Sc₃CoAg₂ in #65 was studied in SevenNet-l3i5 (machine-learned potential), where its shear modulus (VRH average) equals 21.20 GPa, its Young's modulus (Voigt–Reuss–Hill average) equals 58.76 GPa, its Hill-averaged Poisson ratio equals 0.386, its speed of sound (longitudinal, polycrystalline) equals 4.344 km s⁻¹, its aggregate shear-wave velocity VS equals 1.872 km s⁻¹ and its Debye temperature ΘD from the average sound velocity equals 237.1 K.

Within HSE06, a neutral calcium vacancy (site 2 of 2) in Ca₃As₂P in #189 (36-atom cell, from the pure elements) (remark: doubtful: it includes the strain energy of another functional's geometry) is found to have a defect formation enthalpy ΔHf of 4.6 eV.

Within PBEsol, Ga₂S₅ in #87 is found to have a formation energy of -0.4 eV per atom.

Experimentally, bulk HfS1.2Se0.8 (alloy, CdI2-type layered hexagonal, P-3m1) has a band gap of 1.66 eV (300 K, optical absorption). A freestanding sheet of Hf₅S₆Se₄ in #12 (2 layers) was studied in HSE06+D3(BJ), where its calculated band gap Eg equals 1.6 eV.

Cd substituting for In in ScPt6In in P4/mmm (1 in 4) was studied in r²SCAN, where its length of lattice vector a equals 4.001 angstrom, its c lattice constant equals 7.996 angstrom, its average of the 12 shortest interatomic distances from the doping site equals 2.848 angstrom and its relative change in volume per atom equals -0.079 %.

A neutral aluminum-on-titanium antisite (16-fold site) in Ti₆Al₇ in #166 (52-atom cell, Ti-rich) was studied in MS-B86bl (remark: doubtful: it includes the strain energy of another functional's geometry), where its defect formation enthalpy ΔHf equals 1.9 eV.

Y₃Rh₂PdIn₃ in #189 was studied in r²SCAN, where its formation energy equals -0.9 eV per atom.

Within LAK, the (11-20) surface of AuCuF6 in R-3 (10.6 Å film) is found to have an ionisation energy of 8.9 eV.

Within HSE06, Fe₅O₈ in #12 is found to have a magnetic moment per atom of 1.4 μ_B/atom.

CrAl in Pnma was studied in PBEsol (remark: doubtful), where its maximum local spin moment equals 0.538 μB.

Within r²SCAN, neutral oxygen in an interstitial position in Mg₂RhIn₃ in #51 (24-atom cell, from the pure elements) is found to have a defect formation enthalpy ΔHf of -1.7 eV.

FeCo₄ in #164 was studied in PBEsol, where its B0 equals 210 GPa.